{"formula": "ordered Ga0.5Al0.5N", "sg": "R3m", "case": "(11-20) face", "xc": "DFT (r2SCAN)", "ionization energy [eV]": 5.81}
{"formula": "CrO(OH)", "sg": "Pmn21", "case": "(010) surface", "xc": "r2SCAN+U", "ionization energy [eV]": 4.72}
{"formula": "AlCrB2O6", "sg": "R-3", "case": "(10-14) face", "xc": "DFT (r2SCAN)", "ionization energy [eV]": 6.82}
{"formula": "Tb4Ba3O9", "sg": "R32", "case": "(01-12) face", "xc": "DFT (r2SCAN)", "remark": "4f levels left out", "ionization energy [eV]": 4.12}
{"formula": "Be5MgN4", "sg": "R3m", "case": "(11-20) face", "xc": "DFT (r2SCAN)", "ionization energy [eV]": 4.93}
{"formula": "ordered Mg0.5Zn0.5S", "sg": "I-42d", "case": "(1 0 2) face", "xc": "DFT (r2SCAN)", "ionization energy [eV]": 6.53}
{"formula": "Sn3PbO8", "sg": "Immm", "case": "(1 0 0) face", "xc": "r2SCAN+rVV10", "ionization energy [eV]": 7.69}
{"formula": "ZnBeTeSe", "sg": "R3m", "case": "(11-20) surface", "xc": "r2SCAN+rVV10", "ionization energy [eV]": 5.73}
{"formula": "thallium fluorosilicate (Tl2SiF6)", "sg": "Fm-3m", "case": "(1 1 1) face", "xc": "r2SCAN+rVV10", "ionization energy [eV]": 7.50}
{"formula": "Cs2RbGaOS2", "sg": "P21/c", "case": "(11-1) surface", "xc": "DFT (r2SCAN)", "ionization energy [eV]": 3.53}
{"formula": "Rh2ZrHfSb2", "sg": "P-4m2", "case": "(1 1 2) face", "xc": "DFT (r2SCAN)", "ionization energy [eV]": 4.05}
{"formula": "Rb3Ge2Br7", "sg": "P2_1/c", "case": "(1 0 0) face", "xc": "r2SCAN+rVV10", "ionization energy [eV]": 5.25}
{"formula": "AuBaF", "sg": "P4/nmm", "case": "(1 0 1) face", "xc": "DFT (r2SCAN)", "ionization energy [eV]": 3.85}
{"formula": "IrRuY2NaH12", "sg": "R3m", "case": "(11-20) face", "xc": "DFT (r2SCAN)", "ionization energy [eV]": 5.07}
{"formula": "NiAs2O6", "sg": "P-31m", "case": "(10-12) face", "xc": "r2SCAN+U", "ionization energy [eV]": 7.59}
{"formula": "RhSbTe", "sg": "P213", "case": "(100) surface", "xc": "DFT (r2SCAN)", "ionization energy [eV]": 4.88}
{"formula": "MnNiZnF6", "sg": "P4_2nm", "case": "(1 1 0) face", "xc": "r2SCAN+U", "ionization energy [eV]": 6.73}
{"formula": "Zn2CdMgAs4", "sg": "P2_1", "case": "(0 0 1) face", "xc": "DFT (r2SCAN)", "ionization energy [eV]": 4.66}
{"formula": "K2ZnMo2O8", "sg": "P-4", "case": "(001) surface", "xc": "r2SCAN+rVV10", "ionization energy [eV]": 7.64}
{"formula": "AgAlSi2As4", "sg": "I-42m", "case": "(100) surface", "xc": "DFT (r2SCAN)", "ionization energy [eV]": 5.08}
{"formula": "orthorhombic germanium(II) sulfide", "case": "(1 0 0) face", "xc": "r2SCAN+D4", "ionization energy [eV]": 5.46, "lab value": "GeS (orthorhombic layered, Pnma): ionisation energy 5.74 eV (XPS)"}
{"formula": "In2KPTe2", "sg": "P-4m2", "case": "(0 0 1) face", "xc": "r2SCAN+rVV10", "ionization energy [eV]": 2.51}
{"formula": "Ga2Mg3SiO8", "sg": "P4_332", "case": "(1 0 0) face", "xc": "DFT (r2SCAN)", "ionization energy [eV]": 6.22}
{"formula": "irarsite (IrAsS)", "sg": "P213", "case": "(100) surface", "xc": "DFT (r2SCAN)", "ionization energy [eV]": 5.19}